Computed values

According to r2SCAN meta-GGA, MoNbV2C3 (space group R3m) has a formation energy of -0.5 eV per atom.
According to r2SCAN meta-GGA, Sc4Ni3In (space group R-3m) has a density of states within about 0.2 eV of the Fermi level of 0.602 states/eV per atom, a shear modulus (Hill average) of 40.18 GPa, a Young's modulus (Hill average) of 106.6 GPa, an elastic constant C11 of 156.2 GPa, an elastic constant C12 of 85.72 GPa and an elastic constant C13 of 66.90 GPa.
At the DFT-LDA level, ordered Hf1.5Ti0.5Au3 (space group Amm2, #38) shows a magnetic moment of 0.0 μB per atom.
At the r2SCAN meta-GGA level, orthorhombic La2CuO4 (-1.5% [010] uniaxial strain) shows a theoretical band gap of 0.0 eV.
At the MGGAC level, Ba2PtFeZn6 (space group Fm-3m, #225) shows a density of states within about 0.2 eV of the Fermi level of 0.486 states/eV per atom.
According to r2SCAN meta-GGA, Nb3Mo13 (space group Amm2) has a density of states within about 0.4 eV of the Fermi level of 0.527 states/eV per atom.
At the DFT (PBEsol) level, Li3NpS4 (space group Fmmm, #69) shows a formation energy of -1.2 eV per atom.
According to PET-OMat-S (machine-learned potential), ordered Hf1.5Zr0.5CS (space group P-6m2, #187) (P-6m2 site ordering, fraction of unlike pairs = 15%) has a formation energy of -1.4 eV per atom.
According to HSE06 hybrid DFT, Ag7Si2 (space group P-3m1) (remark: doubtful: it includes the strain energy of another functional's geometry) has a formation energy of 0.2 eV per atom.
According to MGGAC, Mn2Cu2N (space group P4/mmm, #123) has a density of states within about 0.2 eV of the Fermi level of 0.504 states/eV per atom, a spin polarisation near the Fermi level of -66.19 % and a largest spin moment on one atom of 3.981 μB.
At the DFT (PBEsol) level, FeCo3Si2 (space group Cm, #8) (Cm site ordering, fraction of unlike pairs = 38%) shows a magnetic moment of 0.6 μB per atom.
According to SCAN+rVV10, TiN (space group F-43m) has a density of states within about 0.4 eV of the Fermi level of 0.394 states/eV per atom and an energy relative to the WC type structure of -10.50 meV/atom.
According to r2SCAN+D3(BJ)-ATM, C10H2CuF12O4 (space group P-1) has a volume of 12 Å³ per atom. In the lab, it shows a volume of 12.02 Å³/atom (100 K, diffraction).
According to HSE06 hybrid DFT, C32H16B2Co2O8 (space group P-1, #2) (+2.4% [100] uniaxial strain) has a theoretical band gap of 2.7 eV.
At the HSE06+D3(BJ) level, Ce2GeCl2 (space group P-3m1) (at 8 GPa) shows a magnetic moment of 0.4 μB per atom.
At the r2SCAN meta-GGA level, W8Re (space group I4/mmm, #139) shows a density of states within about 0.2 eV of the Fermi level of 0.547 states/eV per atom, a shear modulus (Hill average) of 165.9 GPa, a Young's modulus (Hill average) of 425.8 GPa, an elastic constant C11 of 556.8 GPa, an elastic constant C12 of 217.0 GPa and an elastic constant C13 of 212.2 GPa.
At the DFT (PBEsol) level, Nb4Co3 (space group P6/mmm, #191) shows a lowest optical phonon at the zone centre (negative if imaginary) of 108.5 cm⁻¹.
According to DFT (PBEsol), L10 CoPt (space group P4/mmm) (-0.5% uniaxial strain along [001]) has a lattice constant a of 2.660 Å, a lattice constant c of 3.651 Å, a density of 16.33 g/cm³, a mean distance to the nearest neighbour of 2.621 Å, a shortest distance from Pt to its first shell of neighbours of 2.621 Å and a longest distance from Pt to its first shell of neighbours of 2.660 Å. As measured, unstrained CoPt (P4/mmm) has a = 2.691, c = 3.684 Å (diffraction). As measured, unstrained CoPt (phase not stated) has a density of 15.7 g/cm³ (X-ray density).
At the DFT-LDA level, WMoAuAl5 (space group Pmm2, #25) shows a density of states within about 0.2 eV of the Fermi level of 0.187 states/eV per atom.
According to optB86b-vdW+U+SOC, CsK2MnO4 (space group I-42m) has a largest spin moment on one atom of 1.923 μB and a largest orbital moment on one atom, in size of 0.029 μB.
At the DFT-LDA level, PuAu5 (space group P6/mmm) shows a theoretical band gap of 0.0 eV.
According to DFT (PBEsol), WMo4C3 (space group I4/mcm, #140) has a volume of 11 Å³ per atom.
According to r2SCAN meta-GGA, CaIn2Te4 (space group I422, #97) (-4.5% (001) biaxial strain, out-of-plane dimension fixed) has a hole mass (harmonic mean over directions) of 0.425 m_e, an energy relative to the unstrained cell of 29.95 meV/atom and a mean in-plane stress, positive in tension of -3.433 GPa.
According to LDA (VWN), Te2O2SeS (space group Pm, #6) has an electron effective mass of 0.27 electron masses.
At the HSE12s level, B4PAsSb2 (space group Pmm2, #25) shows a theoretical band gap of 0.8 eV.
According to DFT (PBEsol), In2B2Al3As7 (space group R3m, #160) has a formation energy of 0.0 eV per atom.
According to WC, Fe7Ge (space group Fm-3m, #225) has a density of states within about 0.2 eV of the Fermi level of 0.951 states/eV per atom, a spin polarisation near the Fermi level of -48.95 % and a largest spin moment on one atom of 2.465 μB.
According to GFN1-xTB (tight binding), NbMo3Se7Te (space group P3m1, #156) has a volume of 19 Å³ per atom.
At the BEEF-vdW level, Sb3SeS (space group Cmcm, #63) shows a theoretical band gap of 0.0 eV.
At the HSE06 hybrid DFT level, FeCd2SeTe2 (space group C2/m, #12) (using the FeGe2SeTe2 cell parameters) shows a theoretical band gap of 0.0 eV.
According to DFT-LDA, Ti2Ag2CoCuAl2 (space group P-4m2, #115) has a density of states within about 0.2 eV of the Fermi level of 0.588 states/eV per atom, a shear modulus (Hill average) of 36.30 GPa, a Young's modulus (Hill average) of 101.3 GPa, an elastic constant C11 of 241.3 GPa, an elastic constant C12 of 91.93 GPa and an elastic constant C13 of 150.3 GPa.
At the SevenNet-0 (machine-learned potential) level, NaAgSe (space group Cmme, #67) (remark: doubtful: it relaxed to a cell whose proportions differ from the given one's by over 8%) shows a lowest optical phonon at the zone centre (negative if imaginary) of 24.48 cm⁻¹.